Computed values

At the DFT-PBEsol level, Ba2Li3Al [Cm] shows a lowest zone-centre optic mode frequency (negative when imaginary) of 55.77 1/cm.
At the PET-OMAD-S (machine-learned potential) level, rhombohedral MoSe12W3 [R-3] shows an average volume per atom of 22 A^3/atom.
According to DFT-r2SCAN, α-tungsten carbide (-1.5% biaxial strain parallel to (11-20)) has a mean density of states in a window of roughly ±0.2 eV centred on EF of 0.136 states/eV per atom, an energy relative to the unstrained structure of 13.54 meV atom⁻¹ and an average in-plane normal stress (+ tensile, − compressive) of -14.36 GPa.
At the rVV10 level, rhombohedral OPt3S5 [R3] (remark: doubtful) shows an electron band mass of 0.36 m0.
According to MACE-MPA-0+D3(BJ) (machine-learned potential), orthorhombic Al3Cl4O4V [Fmm2] has a GH of 21.48 GPa, an aggregate Young's modulus Y (VRH) of 52.73 GPa and a ν (Hill average) of 0.228.
According to HSE12s, orthorhombic C4Mo2VW [Pmm2] has a theoretical band gap of 0.0 eV.
In the lab, PSe3Zn (R-3) shows a = 6.29, c = 19.93 Å (single crystal, single-crystal X-ray diffraction). According to HSE06+D3, rhombohedral PSe3Zn [R-3] has a ρ_calc of 4.772 g/cc, a mean NN distance of 2.281 Å, a unit-cell parameter a of 6.272 Å, a cell length c of 20.42 Å and a mean nearest-neighbour (NN) separation for selenium of 2.183 Å.
At the WC level, monoclinic AuMnO2 [C2/m] (remark: not the ground state) shows a theoretical band gap of 0.0 eV.